Relaxed structures from a DFT study of Sc on As's site in As2Se3 (C2/m)

They can include metastable forms and reference structures, such as a clean host or a free molecule. Learned potentials proposed many of the starting structures, and made any amorphous part.

A periodic cell (As19ScSe30), relaxed in r2SCAN+rVV10 with forces of up to 0.11 eV/Å left:
50
Lattice="-0.8078 0 9.4708 6.8407 -9.333 0.0162 6.8407 9.333 0.0162" pbc="T T T"
Se 5.081 -5.523 0.313
Se 4.962 -1.821 0.336
Se 11.95 0.004 0.344
Se 4.963 1.83 0.336
Se 5.081 5.531 0.312
As 9.531 -3.764 1.306
As 9.636 0.003 1.335
As 9.532 3.772 1.307
As 2.602 -1.82 1.464
As 2.603 1.828 1.462
Se 7.157 0.003 2.65
Se 7.12 -3.667 2.656
Se 7.12 3.675 2.657
Se 7.05 -7.431 2.844
Se 7.05 7.438 2.846
Se 3.415 -3.739 3.197
Se 10.337 -1.861 3.235
Se 3.432 0.003 3.151
Se 10.335 1.866 3.236
Se 3.416 3.745 3.195
As 8.08 -1.845 4.049
As 8.078 1.851 4.049
As 7.994 -5.557 4.087
As 7.993 5.563 4.089
Sc 1.253 0.004 4.553
As 4.77 -1.844 5.342
As 11.54 0.004 5.301
As 4.769 1.85 5.341
As 4.856 -5.579 5.362
As 4.855 5.586 5.362
Se 2.469 -1.86 6.179
Se 2.469 1.867 6.179
Se 9.491 -3.682 6.298
Se 9.491 3.689 6.299
Se 9.401 0.004 6.384
Se 5.88 -7.521 6.615
Se 5.88 7.529 6.615
Se 5.779 -3.647 6.704
Se 5.732 0.003 6.688
Se 5.778 3.653 6.703
As 3.343 -3.755 8.246
As 10.248 -1.847 8.188
As 10.248 1.852 8.188
As 3.345 3.759 8.247
As 3.261 0.002 8.3
Se 7.95 -1.843 9.15
Se 7.951 1.848 9.15
Se 7.852 -5.537 9.213
Se 0.942 0.002 9.249
Se 7.851 5.541 9.212

A periodic cell (As19ScSe30, charge -2), relaxed in r2SCAN+rVV10 with forces of up to 0.11 eV/Å left:
50
Lattice="-0.8078 0 9.4708 6.8407 -9.333 0.0162 6.8407 9.333 0.0162" pbc="T T T"
Se 5.14 -5.539 0.236
Se 5.137 5.528 0.235
Se 4.994 -1.815 0.27
Se 11.975 -0.007 0.277
Se 4.997 1.804 0.265
As 9.512 -3.767 1.346
As 9.58 0 1.347
As 9.51 3.746 1.344
As 2.571 -1.864 1.428
As 2.568 1.85 1.423
Se 7.123 -3.668 2.767
Se 7.149 -0.01 2.772
Se 7.118 3.656 2.764
Se 7.048 -7.417 2.859
Se 7.044 7.402 2.858
Se 3.432 -3.76 3.207
Se 3.403 -0.009 3.196
Se 3.442 3.743 3.209
Se 10.333 -1.87 3.273
Se 10.322 1.858 3.267
As 8.004 -5.594 4.172
As 8.074 -1.864 4.191
As 8.062 1.846 4.186
As 7.996 5.578 4.172
Sc 1.21 -0.008 4.572
As 4.826 -5.59 5.234
As 4.72 -1.847 5.204
As 11.509 -0.009 5.19
As 4.727 1.835 5.204
As 4.808 5.581 5.226
Se 2.43 -1.857 6.173
Se 2.432 1.841 6.171
Se 9.472 -3.705 6.302
Se 9.482 3.689 6.303
Se 9.38 -0.002 6.382
Se 5.855 -7.527 6.537
Se 5.853 7.517 6.532
Se 5.756 -3.659 6.593
Se 5.679 -0.009 6.614
Se 5.752 3.645 6.59
As 3.414 -3.787 8.2
As 10.302 -1.847 8.161
As 3.304 -0.008 8.242
As 10.304 1.839 8.159
As 3.419 3.766 8.199
Se 7.935 -1.852 9.22
Se 7.928 1.832 9.22
Se 7.857 -5.537 9.267
Se 0.909 -0.006 9.314
Se 7.857 5.52 9.261

A periodic cell (As19ScSe30), relaxed in r2SCAN+rVV10 with forces of up to 0.19 eV/Å left:
50
Lattice="-0.8078 0 9.4708 6.8407 -9.333 0.0162 6.8407 9.333 0.0162" pbc="T T T"
Se 5.022 -5.626 0.324
Se 5.092 -1.892 0.329
Se 5.094 1.89 0.326
Se 5.024 5.627 0.321
Se 11.847 -0.001 0.357
As 9.531 -3.725 1.318
As 2.76 -1.844 1.296
As 9.532 0.001 1.298
As 2.759 1.846 1.294
As 9.528 3.727 1.319
Se 7.1 -7.461 2.745
Se 7.045 -3.767 2.691
Se 7.021 -0.002 2.693
Se 7.041 3.766 2.687
Se 7.097 7.461 2.745
Se 3.443 -3.761 3.248
Se 10.23 -1.86 3.22
Se 3.461 -0.003 3.242
Se 10.226 1.859 3.217
Se 3.449 3.756 3.249
As 7.982 -1.879 4.047
As 7.977 1.876 4.044
As 8.052 -5.605 4.12
As 1.204 -0.001 4.083
As 8.046 5.603 4.119
As 4.807 -5.611 5.408
As 4.773 -1.912 5.36
As 11.679 0.002 5.436
As 4.775 1.909 5.36
As 4.801 5.611 5.401
Se 9.435 -3.716 6.343
Se 2.561 -1.879 6.313
Se 9.444 0.001 6.309
Se 2.563 1.877 6.313
Se 9.437 3.714 6.345
Se 5.814 -3.732 6.731
Se 5.76 -0.003 6.693
Se 5.811 3.732 6.729
Se 5.801 -7.474 6.785
Se 5.799 7.474 6.78
Sc 3.438 -0.002 8.085
As 3.394 -3.77 8.217
As 10.188 -1.854 8.172
As 10.188 1.854 8.173
As 3.397 3.765 8.217
Se 7.897 -5.624 9.188
Se 7.858 -1.878 9.17
Se 7.857 1.872 9.169
Se 7.895 5.622 9.186
Se 1.032 0 9.261

A periodic cell (As19ScSe30, charge +2), relaxed in r2SCAN+rVV10:
50
Lattice="-0.8078 0 9.4708 6.8407 -9.333 0.0162 6.8407 9.333 0.0162" pbc="T T T"
Se 5.068 -5.543 0.351
Se 5.069 -1.22 0.421
Se 5.071 1.219 0.419
Se 5.069 5.542 0.353
Se 11.935 0 0.467
As 2.596 -1.744 1.307
As 2.594 1.749 1.302
As 9.57 -3.738 1.375
As 9.591 0 1.389
As 9.567 3.736 1.37
Se 7.075 -3.669 2.637
Se 7.077 3.666 2.636
Se 7.022 -7.402 2.659
Se 7.021 7.4 2.66
Se 7.092 -0.003 2.822
Se 3.434 -3.748 3.189
Se 3.228 -0.001 3.208
Se 3.434 3.743 3.184
Se 10.3 -1.885 3.342
Se 10.299 1.878 3.34
As 8.019 -5.566 4.028
As 8.019 5.562 4.029
As 8.033 -1.888 4.109
As 1.004 -0.003 4.061
As 8.033 1.883 4.108
As 4.738 -1.944 5.288
As 4.745 1.937 5.295
As 4.922 -5.615 5.401
As 11.747 0 5.427
As 4.925 5.613 5.402
Se 2.458 -1.954 6.14
Se 2.464 1.951 6.143
Se 9.548 -0.002 6.425
Se 9.521 -3.765 6.458
Se 9.52 3.76 6.455
Se 5.915 -7.45 6.748
Se 5.849 -3.683 6.663
Se 5.629 -0.004 6.652
Se 5.851 3.681 6.669
Se 5.917 7.448 6.746
Sc 3.143 -0.002 7.759
As 3.317 -3.919 8.16
As 3.321 3.914 8.16
As 10.295 -1.801 8.283
As 10.295 1.797 8.281
Se 7.884 -5.516 9.165
Se 7.968 -1.812 9.213
Se 0.838 -0.003 9.22
Se 7.966 1.805 9.215
Se 7.882 5.508 9.165

A periodic cell (As19ScSe30, charge -2), relaxed in r2SCAN+rVV10 with forces of up to 0.10 eV/Å left:
50
Lattice="-0.8078 0 9.4708 6.8407 -9.333 0.0162 6.8407 9.333 0.0162" pbc="T T T"
Se 5.126 -1.907 0.292
Se 5.123 1.905 0.29
Se 4.959 -5.664 0.361
Se 11.715 0.001 0.425
Se 4.957 5.664 0.361
As 2.828 -1.806 1.237
As 2.826 1.808 1.236
As 9.356 0 1.309
As 9.486 -3.794 1.359
As 9.489 3.796 1.357
Se 7.138 -7.494 2.733
Se 6.978 -3.884 2.666
Se 6.884 -0.002 2.686
Se 6.981 3.878 2.665
Se 7.138 7.492 2.731
Se 3.453 -3.785 3.168
Se 10.057 -1.863 3.185
Se 3.51 -0.001 3.191
Se 10.059 1.861 3.185
Se 3.451 3.783 3.167
As 7.787 -1.918 3.955
As 1.262 -0.001 4.04
As 7.791 1.924 3.955
As 8.057 -5.644 4.068
As 8.06 5.645 4.067
As 4.878 -5.739 5.447
As 11.666 0 5.447
As 4.873 5.736 5.444
As 5.054 -2.078 5.519
As 5.053 2.075 5.516
Se 9.455 -3.683 6.323
Se 2.751 -1.919 6.269
Se 9.413 0 6.276
Se 2.75 1.919 6.268
Se 9.46 3.685 6.323
Se 5.875 0.008 6.622
Se 5.802 -7.564 6.797
Se 5.87 -3.974 6.806
Se 5.87 3.978 6.803
Se 5.801 7.56 6.793
Sc 3.575 -0.001 7.998
As 3.368 -3.826 8.165
As 10.078 -1.827 8.227
As 10.077 1.825 8.226
As 3.368 3.824 8.164
Se 7.9 -5.657 9.124
Se 7.776 -1.882 9.121
Se 7.775 1.882 9.122
Se 7.901 5.654 9.125
Se 1.145 -0.001 9.165

A periodic cell (As19ScSe30, charge -2), relaxed in r2SCAN+rVV10 with forces of up to 0.12 eV/Å left:
50
Lattice="-0.8078 0 9.4708 6.8407 -9.333 0.0162 6.8407 9.333 0.0162" pbc="T T T"
Se 5.076 -1.878 0.245
Se 5.07 1.915 0.214
Se 5.021 -5.597 0.291
Se 11.846 0.013 0.31
Se 5.006 5.693 0.272
As 9.553 -3.685 1.192
As 2.739 -1.861 1.194
As 2.775 1.882 1.322
As 9.583 0.129 1.454
As 9.598 3.599 1.46
Se 6.952 0.013 2.638
Se 6.954 3.8 2.623
Se 7.205 -7.437 2.808
Se 7.067 -3.738 2.769
Se 7.156 7.502 2.816
Se 10.321 1.872 3.04
Se 3.607 0.017 3.222
Se 3.569 3.779 3.245
Se 3.475 -3.785 3.279
Se 10.257 -1.793 3.253
As 7.991 -1.834 4.039
As 1.375 0.053 4.129
As 7.287 1.914 4.143
As 8.053 5.589 4.103
As 8.193 -5.593 4.201
As 4.909 1.918 5.034
As 4.751 -1.902 5.299
As 4.774 5.635 5.337
As 4.706 -5.601 5.391
As 11.58 0.016 5.426
Se 9.384 -3.679 6.238
Se 2.524 -1.862 6.231
Se 9.358 0.05 6.334
Se 9.338 3.722 6.371
Se 2.313 1.871 6.453
Se 5.7 0.024 6.602
Se 5.738 3.728 6.631
Se 5.771 -3.757 6.669
Se 5.775 7.51 6.719
Se 5.705 -7.458 6.769
Sc 3.35 0.028 8.017
As 3.273 3.615 7.981
As 10.129 1.852 8.148
As 3.32 -3.806 8.214
As 10.161 -1.821 8.224
Se 7.845 -1.942 9.123
Se 7.861 5.732 9.138
Se 7.861 -5.623 9.242
Se 7.83 1.889 9.221
Se 1.021 0.022 9.298

A periodic cell (As39ScSe60), relaxed in r2SCAN+rVV10:
100
Lattice="-13.6814 0 -0.0324 -6.0329 9.333 -9.487 -6.0329 -9.333 -9.487" pbc="T T T"
Se -13.89 0.001 -18.657
As -16.222 0.005 -17.687
Se -18.691 0.001 -16.253
Se -11.843 -1.863 -16.239
Se -11.844 1.864 -16.238
Se -15.431 -1.861 -15.818
Se -22.275 0 -15.83
Se -15.433 1.863 -15.817
As -10.844 -3.748 -14.881
As -17.668 -1.868 -14.899
As -10.832 0.001 -14.874
As -17.67 1.872 -14.9
As -10.846 3.75 -14.882
As -20.955 -1.906 -13.675
As -20.954 1.905 -13.678
As -14.097 -3.737 -13.607
As -14.076 -0.002 -13.587
As -14.096 3.735 -13.607
Se -9.494 -5.611 -12.668
Se -16.329 -3.726 -12.671
Se -9.477 -1.871 -12.669
Se -16.32 0.001 -12.68
Se -9.473 1.872 -12.668
Se -16.328 3.725 -12.67
Se -9.495 5.611 -12.668
Se -19.914 -3.742 -12.296
Se -19.939 0.001 -12.305
Se -19.917 3.74 -12.296
Se -13.083 -5.596 -12.239
Se -13.081 -1.866 -12.219
Se -13.083 1.865 -12.219
Se -13.082 5.594 -12.238
Sc -8.632 -0.001 -10.896
As -8.722 -7.469 -10.805
As -15.547 -5.6 -10.821
As -8.68 -3.761 -10.775
As -15.541 -1.868 -10.819
As -15.54 1.863 -10.819
As -8.682 3.756 -10.773
As -15.545 5.593 -10.82
As -8.722 7.464 -10.807
Se -17.894 -1.87 -9.853
Se -17.892 1.871 -9.851
Se -11.055 -7.459 -9.82
Se -17.888 -5.602 -9.845
Se -11.028 -3.723 -9.827
Se -11.064 0 -9.778
Se -11.029 3.724 -9.827
Se -17.886 5.601 -9.844
Se -11.053 7.46 -9.82
Se -14.687 -7.465 -9.184
Se -7.838 -5.614 -9.172
Se -14.685 -3.731 -9.183
Se -7.816 -1.901 -9.179
Se -14.697 -0.001 -9.168
Se -7.814 1.9 -9.18
Se -14.683 3.732 -9.183
Se -7.839 5.616 -9.172
Se -14.685 7.466 -9.184
As -17.024 -7.46 -8.213
As -10.178 -5.588 -8.171
As -17.028 -3.714 -8.221
As -10.155 -1.83 -8.228
As -17.027 0.001 -8.213
As -10.155 1.836 -8.226
As -17.027 3.72 -8.221
As -10.177 5.596 -8.171
As -17.023 7.466 -8.213
Se -12.641 -5.596 -6.778
Se -5.811 -3.737 -6.761
Se -12.632 -1.868 -6.761
Se -12.63 1.872 -6.762
Se -5.809 3.739 -6.76
Se -12.639 5.596 -6.777
Se -5.827 0.002 -6.75
Se -16.254 -1.863 -6.354
Se -16.251 1.862 -6.353
Se -16.246 -5.594 -6.332
Se -9.396 -3.747 -6.294
Se -9.382 0.001 -6.327
Se -9.398 3.748 -6.295
Se -16.243 5.596 -6.331
As -11.632 -3.727 -5.392
As -4.809 -1.86 -5.39
As -11.626 0.002 -5.409
As -4.805 1.863 -5.387
As -11.632 3.731 -5.389
As -14.913 -3.718 -4.146
As -8.062 -1.872 -4.118
As -14.902 -0.003 -4.136
As -8.062 1.869 -4.119
As -14.912 3.716 -4.146
Se -10.298 -1.868 -3.191
Se -3.465 0 -3.187
Se -10.298 1.867 -3.191
Se -13.896 -1.863 -2.77
Se -13.899 1.859 -2.77
Se -7.054 -0.001 -2.748
As -9.511 -0.004 -1.333
Se -11.852 0 -0.348

A periodic cell (As39ScSe60, charge -2), relaxed in r2SCAN+rVV10:
100
Lattice="-13.6814 0 -0.0324 -6.0329 9.333 -9.487 -6.0329 -9.333 -9.487" pbc="T T T"
Se -13.851 0.001 -18.718
As -16.125 0.115 -17.505
Se -11.83 -1.846 -16.199
Se -18.685 -0.003 -16.218
Se -11.769 1.864 -16.233
Se -15.272 1.865 -15.946
Se -22.249 0.009 -15.85
Se -15.401 -1.816 -15.716
As -10.796 0.002 -14.86
As -10.842 -3.744 -14.835
As -17.633 -1.854 -14.816
As -10.764 3.743 -14.803
As -18.129 1.867 -14.689
As -20.514 1.871 -13.828
As -20.969 -1.899 -13.692
As -14.114 -3.73 -13.618
As -14.104 0.002 -13.555
As -14.121 3.735 -13.58
Se -9.532 -5.601 -12.692
Se -9.491 -1.836 -12.713
Se -9.535 5.578 -12.743
Se -16.336 -3.709 -12.649
Se -16.336 0.016 -12.616
Se -16.343 3.709 -12.619
Se -9.662 1.853 -12.541
Se -13.104 -5.593 -12.265
Se -19.951 -3.734 -12.304
Se -19.948 -0.014 -12.278
Se -19.943 3.725 -12.29
Se -13.09 -1.843 -12.224
Se -13.091 5.578 -12.245
Se -13.143 1.865 -12.131
As -8.843 3.544 -10.978
Sc -8.721 0.047 -10.918
As -8.74 -7.479 -10.8
As -15.526 -5.606 -10.78
As -15.563 -1.852 -10.786
As -15.526 1.861 -10.803
As -15.567 5.578 -10.788
As -8.739 -3.752 -10.745
As -8.716 7.436 -10.714
Se -17.879 -5.597 -9.823
Se -11.061 -3.646 -9.814
Se -17.898 -1.873 -9.832
Se -17.927 1.875 -9.803
Se -17.894 5.608 -9.838
Se -11.053 7.38 -9.793
Se -11.032 -7.466 -9.726
Se -11.098 0.003 -9.67
Se -11.09 3.71 -9.708
Se -14.657 -7.465 -9.18
Se -7.809 -5.602 -9.232
Se -7.837 -1.895 -9.228
Se -7.845 1.899 -9.215
Se -7.838 5.673 -9.169
Se -14.675 7.459 -9.151
Se -14.677 -3.729 -9.146
Se -14.706 0.001 -9.127
Se -14.7 3.73 -9.14
As -10.193 -1.874 -8.258
As -17.038 -7.468 -8.18
As -17.011 -3.74 -8.178
As -17.05 0.012 -8.198
As -10.144 1.85 -8.161
As -17.054 3.706 -8.205
As -10.148 5.615 -8.24
As -17.001 7.48 -8.191
As -10.07 -5.734 -7.998
Se -12.64 -5.596 -6.725
Se -5.779 -3.75 -6.69
Se -12.589 -1.899 -6.695
Se -5.819 0.004 -6.7
Se -12.599 1.883 -6.68
Se -5.818 3.75 -6.71
Se -12.613 5.622 -6.684
Se -16.261 1.869 -6.355
Se -16.207 -5.609 -6.349
Se -16.242 -1.862 -6.329
Se -16.244 5.609 -6.301
Se -9.349 -3.791 -6.207
Se -9.348 -0.007 -6.236
Se -9.356 3.747 -6.204
As -11.584 -3.753 -5.314
As -4.789 -1.87 -5.329
As -11.586 -0.006 -5.334
As -4.795 1.86 -5.324
As -11.597 3.756 -5.314
As -14.951 -3.747 -4.194
As -14.942 -0.014 -4.156
As -8.117 1.875 -4.175
As -14.943 3.727 -4.16
As -8.074 -1.874 -4.132
Se -10.304 -1.88 -3.172
Se -3.501 0.005 -3.218
Se -10.314 1.865 -3.141
Se -13.931 -1.89 -2.811
Se -7.073 -0.005 -2.774
Se -13.922 1.859 -2.8
As -9.489 0.009 -1.31
Se -11.843 0.002 -0.337

A periodic cell (As19ScSe30, charge -2), relaxed in r2SCAN+rVV10 with forces of up to 0.14 eV/Å left:
50
Lattice="-0.8078 0 9.4708 6.8407 -9.333 0.0162 6.8407 9.333 0.0162" pbc="T T T"
Se 4.921 -5.703 0.338
Se 5.109 -1.991 0.286
Se 5.098 1.853 0.288
Se 4.883 5.633 0.35
Se 11.669 -0.039 0.383
As 2.779 -1.856 1.191
As 9.402 -3.801 1.341
As 9.33 -0.034 1.313
As 2.811 1.731 1.251
As 9.462 3.79 1.361
Se 7.127 -7.524 2.734
Se 6.926 -3.85 2.704
Se 6.904 -0.007 2.745
Se 7.01 3.807 2.748
Se 7.13 7.463 2.752
Se 3.465 -3.802 3.148
Se 10.057 -1.891 3.137
Se 10.146 1.825 3.142
Se 3.388 3.8 3.136
Se 3.518 -0.029 3.178
As 7.796 -1.914 4.027
As 7.939 1.887 4.048
As 8.011 -5.647 4.074
As 1.285 -0.039 4.052
As 8.11 5.643 4.111
As 4.9 2.19 5.317
As 4.839 -5.774 5.436
As 11.611 -0.068 5.421
As 4.763 5.725 5.414
As 5.229 -1.949 5.928
Se 2.819 -1.932 6.208
Se 9.348 -0.042 6.224
Se 9.355 -3.736 6.311
Se 2.677 1.883 6.26
Se 9.401 3.65 6.281
Se 5.924 0.457 6.611
Se 5.816 3.964 6.722
Se 5.75 -7.648 6.762
Se 5.746 7.494 6.792
Se 5.823 -4.181 6.935
Sc 3.672 -0.109 7.933
As 3.383 -3.868 8.166
As 10.017 -1.89 8.212
As 10.008 1.789 8.206
As 3.3 3.731 8.179
Se 7.859 -5.735 9.13
Se 7.716 -1.896 9.107
Se 1.185 -0.037 9.107
Se 7.731 1.882 9.135
Se 7.846 5.625 9.15

A periodic cell (As19ScSe30, charge +2), relaxed in HSE06:
50
Lattice="-0.8078 0 9.4708 6.8407 -9.333 0.0162 6.8407 9.333 0.0162" pbc="T T T"
Se 5.048 -5.557 0.346
Se 5.048 5.556 0.349
Se 5.048 -1.193 0.426
Se 5.05 1.195 0.422
Se 11.912 0 0.452
As 2.612 -1.733 1.325
As 2.609 1.738 1.319
As 9.581 -3.739 1.393
As 9.596 0 1.397
As 9.578 3.737 1.388
Se 7.1 -3.675 2.645
Se 7.101 3.671 2.644
Se 7.057 -7.414 2.67
Se 7.056 7.411 2.672
Se 7.112 -0.002 2.81
Se 3.433 -3.754 3.198
Se 3.247 -0.001 3.201
Se 3.432 3.747 3.194
Se 10.305 -1.887 3.331
Se 10.305 1.879 3.33
As 8.029 -5.567 4.021
As 8.029 5.563 4.022
As 8.052 -1.889 4.093
As 1.038 -0.003 4.07
As 8.052 1.884 4.092
As 4.725 -1.944 5.281
As 4.733 1.938 5.289
As 4.889 -5.612 5.396
As 11.727 -0.001 5.441
As 4.894 5.608 5.399
Se 2.461 -1.959 6.121
Se 2.467 1.957 6.122
Se 9.54 -0.003 6.435
Se 9.513 -3.77 6.46
Se 9.511 3.766 6.458
Se 5.836 -3.692 6.622
Se 5.84 3.69 6.629
Se 5.886 -7.445 6.723
Se 5.581 -0.004 6.653
Se 5.89 7.441 6.721
Sc 3.131 -0.002 7.745
As 3.309 -3.952 8.16
As 3.312 3.948 8.161
As 10.278 -1.792 8.289
As 10.278 1.788 8.288
Se 7.911 -5.506 9.188
Se 7.989 -1.811 9.229
Se 7.988 1.805 9.231
Se 7.909 5.497 9.187
Se 0.85 -0.003 9.262

A periodic cell (As19ScSe30), relaxed in HSE06:
50
Lattice="-0.8078 0 9.4708 6.8407 -9.333 0.0162 6.8407 9.333 0.0162" pbc="T T T"
Se 5.001 -5.624 0.311
Se 5.07 -1.896 0.308
Se 11.821 0 0.347
Se 5.071 1.898 0.304
Se 5.004 5.624 0.308
As 9.552 -3.72 1.332
As 2.775 -1.839 1.298
As 9.545 0.002 1.305
As 2.775 1.841 1.297
As 9.549 3.722 1.333
Se 7.068 -3.756 2.701
Se 7.037 -0.002 2.707
Se 7.064 3.754 2.699
Se 7.13 -7.461 2.764
Se 7.126 7.46 2.764
Se 10.238 -1.855 3.217
Se 3.478 -0.003 3.234
Se 10.235 1.853 3.214
Se 3.453 -3.773 3.258
Se 3.457 3.768 3.26
As 7.999 -1.874 4.036
As 7.995 1.871 4.034
As 8.067 -5.594 4.11
As 1.24 -0.001 4.079
As 8.063 5.592 4.108
As 4.748 -1.919 5.349
As 4.749 1.916 5.348
As 4.787 -5.617 5.407
As 11.662 0 5.447
As 4.783 5.616 5.403
Se 9.426 -3.706 6.348
Se 2.554 -1.882 6.307
Se 9.439 0 6.325
Se 2.556 1.879 6.307
Se 9.428 3.706 6.351
Se 5.783 -3.738 6.705
Se 5.719 -0.003 6.676
Se 5.781 3.737 6.703
Se 5.78 -7.475 6.768
Se 5.779 7.475 6.765
Sc 3.399 -0.001 8.058
As 3.379 -3.773 8.218
As 10.174 -1.854 8.173
As 10.174 1.852 8.173
As 3.381 3.77 8.216
Se 7.923 -5.627 9.216
Se 7.885 -1.883 9.194
Se 7.885 1.876 9.193
Se 7.922 5.623 9.213
Se 1.055 -0.001 9.289

A periodic cell (As19ScSe30, charge -2), relaxed in HSE06:
50
Lattice="-0.8078 0 9.4708 6.8407 -9.333 0.0162 6.8407 9.333 0.0162" pbc="T T T"
Se 5.066 -1.875 0.223
Se 5.073 1.91 0.177
Se 4.984 -5.575 0.282
Se 11.81 0.008 0.299
Se 5.01 5.718 0.286
As 9.58 -3.686 1.19
As 2.761 -1.861 1.182
As 2.806 1.88 1.298
As 9.596 0.143 1.463
As 9.609 3.579 1.451
Se 6.966 0.005 2.689
Se 6.964 3.808 2.679
Se 7.26 -7.431 2.803
Se 7.089 -3.732 2.795
Se 7.172 7.504 2.826
Se 10.348 1.877 3.02
Se 3.621 0.014 3.208
Se 3.58 3.782 3.246
Se 3.468 -3.805 3.292
Se 10.248 -1.759 3.273
As 8.004 -1.835 4.063
As 1.402 0.036 4.096
As 8.069 5.595 4.114
As 8.215 -5.568 4.182
As 7.273 1.914 4.18
As 4.899 1.913 5.026
As 4.738 -1.915 5.283
As 4.741 5.644 5.316
As 4.68 -5.6 5.415
As 11.543 0.015 5.449
Se 9.381 -3.683 6.231
Se 2.538 -1.852 6.218
Se 9.338 0.061 6.359
Se 9.323 3.725 6.385
Se 2.278 1.874 6.473
Se 5.758 -3.761 6.646
Se 5.682 0.013 6.57
Se 5.711 3.729 6.579
Se 5.751 7.51 6.695
Se 5.671 -7.458 6.772
As 3.247 3.567 7.946
Sc 3.352 0.028 8.003
As 10.1 1.839 8.134
As 3.313 -3.8 8.212
As 10.167 -1.848 8.252
Se 7.867 -1.974 9.138
Se 7.88 5.766 9.132
Se 7.838 1.892 9.235
Se 7.89 -5.617 9.266
Se 1.044 0.022 9.32

A periodic cell (As19ScSe30, charge +2), relaxed in DD-RSH-CAM:
50
Lattice="-0.8078 0 9.4708 6.8407 -9.333 0.0162 6.8407 9.333 0.0162" pbc="T T T"
Se 5.054 -5.552 0.339
Se 5.055 5.551 0.343
Se 5.057 -1.201 0.426
Se 11.923 0 0.448
Se 5.058 1.2 0.422
As 2.611 -1.739 1.328
As 2.608 1.744 1.323
As 9.578 -3.737 1.389
As 9.602 0 1.397
As 9.575 3.735 1.384
Se 7.103 -3.673 2.641
Se 7.104 3.669 2.639
Se 7.058 -7.41 2.673
Se 7.057 7.406 2.675
Se 7.117 -0.002 2.806
Se 3.439 -3.752 3.2
Se 3.249 -0.001 3.208
Se 3.438 3.745 3.196
Se 10.311 -1.888 3.34
Se 10.311 1.88 3.339
As 8.029 -5.565 4.032
As 8.029 5.561 4.033
As 8.05 -1.888 4.104
As 1.038 -0.003 4.082
As 8.05 1.883 4.103
As 4.718 -1.944 5.268
As 4.727 1.938 5.276
As 4.889 -5.613 5.386
As 11.727 -0.001 5.434
As 4.893 5.61 5.389
Se 2.449 -1.959 6.122
Se 2.454 1.957 6.123
Se 9.536 -0.003 6.429
Se 9.509 -3.768 6.455
Se 9.507 3.764 6.452
Se 5.825 -3.687 6.628
Se 5.576 -0.004 6.647
Se 5.829 3.684 6.635
Se 5.885 -7.443 6.728
Se 5.889 7.44 6.726
Sc 3.13 -0.002 7.755
As 3.313 -3.938 8.154
As 3.316 3.934 8.155
As 10.287 -1.799 8.283
As 10.287 1.795 8.281
Se 7.904 -5.508 9.191
Se 7.987 -1.811 9.23
Se 7.986 1.805 9.233
Se 7.902 5.499 9.19
Se 0.849 -0.003 9.26

A periodic cell (As19ScSe30), relaxed in DD-RSH-CAM:
50
Lattice="-0.8078 0 9.4708 6.8407 -9.333 0.0162 6.8407 9.333 0.0162" pbc="T T T"
Se 5.007 -5.626 0.308
Se 5.077 -1.895 0.308
Se 11.826 0 0.343
Se 5.078 1.897 0.304
Se 5.01 5.626 0.304
As 9.547 -3.72 1.332
As 2.771 -1.842 1.305
As 9.54 0.001 1.309
As 2.771 1.843 1.303
As 9.544 3.721 1.333
Se 7.071 -3.756 2.699
Se 7.041 -0.002 2.706
Se 7.067 3.755 2.696
Se 7.135 -7.461 2.766
Se 7.132 7.46 2.767
Se 10.245 -1.857 3.223
Se 3.487 -0.003 3.241
Se 10.242 1.855 3.221
Se 3.463 -3.772 3.262
Se 3.467 3.768 3.264
As 8.001 -1.874 4.045
As 7.997 1.872 4.042
As 8.071 -5.593 4.121
As 1.244 -0.001 4.092
As 8.066 5.591 4.119
As 4.744 -1.918 5.336
As 4.745 1.915 5.335
As 4.782 -5.615 5.395
As 11.66 0 5.436
As 4.779 5.615 5.391
Se 9.418 -3.707 6.343
Se 2.546 -1.88 6.303
Se 9.434 0 6.318
Se 2.547 1.878 6.303
Se 9.42 3.707 6.345
Se 5.776 -3.736 6.706
Se 5.718 -0.003 6.671
Se 5.774 3.735 6.704
Se 5.774 -7.474 6.768
Se 5.774 7.474 6.765
Sc 3.399 -0.001 8.06
As 3.384 -3.772 8.214
As 10.179 -1.853 8.17
As 10.178 1.852 8.171
As 3.386 3.77 8.212
Se 7.918 -5.629 9.218
Se 7.879 -1.881 9.196
Se 7.878 1.875 9.195
Se 7.917 5.625 9.215
Se 1.052 -0.002 9.292

A periodic cell (As19ScSe30, charge -2), relaxed in DD-RSH-CAM:
50
Lattice="-0.8078 0 9.4708 6.8407 -9.333 0.0162 6.8407 9.333 0.0162" pbc="T T T"
Se 5.074 -1.87 0.223
Se 5.067 1.915 0.186
Se 4.995 -5.59 0.275
Se 11.819 0.011 0.295
Se 5.007 5.698 0.27
As 9.569 -3.68 1.201
As 2.761 -1.862 1.198
As 2.793 1.888 1.316
As 9.589 0.149 1.46
As 9.605 3.577 1.456
Se 6.971 0.008 2.679
Se 6.973 3.802 2.667
Se 7.249 -7.433 2.817
Se 7.098 -3.738 2.793
Se 7.183 7.505 2.828
Se 10.355 1.877 3.036
Se 3.626 0.013 3.214
Se 3.584 3.784 3.245
Se 3.472 -3.807 3.285
Se 10.253 -1.762 3.264
As 8.007 -1.841 4.066
As 1.408 0.043 4.122
As 8.071 5.595 4.122
As 8.221 -5.58 4.2
As 7.294 1.912 4.186
As 4.88 1.911 5.01
As 4.736 -1.914 5.274
As 4.74 5.643 5.308
As 4.679 -5.599 5.392
As 11.547 0.017 5.431
Se 9.377 -3.688 6.231
Se 2.533 -1.858 6.216
Se 9.337 0.047 6.353
Se 9.322 3.726 6.382
Se 2.269 1.871 6.465
Se 5.67 0.02 6.563
Se 5.699 3.724 6.575
Se 5.742 -3.758 6.654
Se 5.737 7.504 6.701
Se 5.67 -7.454 6.764
Sc 3.351 0.028 7.999
As 3.262 3.587 7.955
As 10.122 1.846 8.134
As 3.319 -3.799 8.21
As 10.163 -1.838 8.235
Se 7.857 -1.954 9.144
Se 7.875 5.752 9.149
Se 7.849 1.892 9.233
Se 7.89 -5.612 9.262
Se 1.039 0.024 9.326
